Calculated properties

Q: What does DD-PBE0 give for C₁₈H₁₀F₆ (P-1) (at 4 GPa)?
A: The calculated band gap is 2.08 eV.

Q: What does DD-RSH-CAM give for MgGeO3 (P21/m) (at 1 GPa)?
A: The calculated band gap is 7.42 eV.
As measured, MgGeO3 (Pbca) at ambient pressure has an optical gap of 5.68 eV (polycrystal, 295 K, diffuse reflectance).

Q: What does v2-sregTM give for PdNiCo₃Fe₅ (Cm)?
A: The calculated band gap is 0.00 eV.

Q: What does HSE06 give for Si2H2Cl4 (P21/c)?
A: The calculated band gap is 5.78 eV.

Q: What does PBEsol give for Al₅BP₆ (C2/m)?
A: The calculated band gap is 0.00 eV.

Q: What does WC give for AlInS₃ (R3c)?
A: The calculated band gap is 1.56 eV.

Q: What does HSE06 give for rock-salt TaC (Fm-3m) (-3.6% biaxial strain in the (111) plane)?
A: The calculated band gap is 0.00 eV.

Task: estimate the HSE06 result for magnesium metasilicate post-perovskite.
Answer: calculated band gap 7.10 eV
In the lab, MgSiO3 (enstatite, Pbca) shows a band gap of 8.8 eV (300 K, normal-incidence specular reflectance).

Q: What does TASK give for beta-arsenic telluride (+1.5% biaxial strain in the (0001) plane)?
A: The calculated band gap is 0.23 eV.
Experiment gives unstrained As2Te3 (C2/m) a band gap of 1.0 eV (298 K).

Q: What does HSE06 give for Al₃In₂As₄Sb (Imm2)?
A: The calculated band gap is 1.25 eV.

Q: What does GAM give for GaIn₂Zr₃ (P4/mmm) (-2.25% uniaxial strain along [100], other dimensions held)?
A: The calculated band gap is 0.00 eV.

Q: What does PBEsol+DMFT give for Pd₂Ta₃ (I4/mmm)?
A: The calculated band gap is 0.00 eV.